Computed values

1. Rb2Ag3P2 in P-3m1: r2SCAN average volume per atom 30.5 Å^3/atom
2. CuSe2Cl in P21/c: r²SCAN+rVV10 average volume per atom 23.3 Å^3/atom
3. PaTc2Si2 in I4/mmm: r2SCAN average volume per atom 16.9 Å^3/atom
4. C15 TaV2 in Fd-3m: PBEsol average volume per atom 14.6 Å^3/atom [experiment: volume 15.29 Å³/atom (diffraction)]